DFT results

compound; symmetry; functional; volume [Å³/atom]; lab value
tetragonal Cr2Ni9Pd; P4/mmm; r2SCAN; 11; -
triclinic MnNi2O6Sb; P1; r2SCAN+U; 11; -
triclinic Br2ScSe2; P-1; r2SCAN+rVV10; 29; -
rhombohedral C2TaY; R-3m; r2SCAN; 13; -
Na2BiSbS4; P2/m; r2SCAN; 23; -
NiB4; Cm; r2SCAN; 8; -
tetragonal Cu4Ga8Y; I4/mmm; r2SCAN; 15; -
LaNiGe2Si; I4mm; r2SCAN; 18; -
trigonal La2Se3; P-3m1; r2SCAN+rVV10; 30; -
monoclinic CCl2NOP; P21/c; r2SCAN+rVV10; 20; -
trigonal LiNaNb2Se4; P-3m1; r2SCAN; 19; -
monoclinic C8H16CuF6N4O4V; P2/c; r2SCAN+rVV10; 10; -
rhombohedral BiF6In; R-3; r2SCAN; 17; -
monoclinic AsFeTe; P21; r2SCAN; 18; -
KHoS2; R-3m; r2SCAN+rVV10; 25; volume = 25.39 Å³/atom (303 K, diffraction)
EuCr2(P2O7)2; P-1; r2SCAN+U; 12; -